First-principles data

compound	case	theory	calculated min. direct gap [eV]	measured
rhombohedral germanium monoselenide	-	PBE	0.297	GeSe (Pnma): smallest direct gap 1.15 eV (single crystal, room-temperature absorption)
rock salt barium monotelluride	+1.5% uniaxial deformation along [001]	PBE0@PBE	3.288	-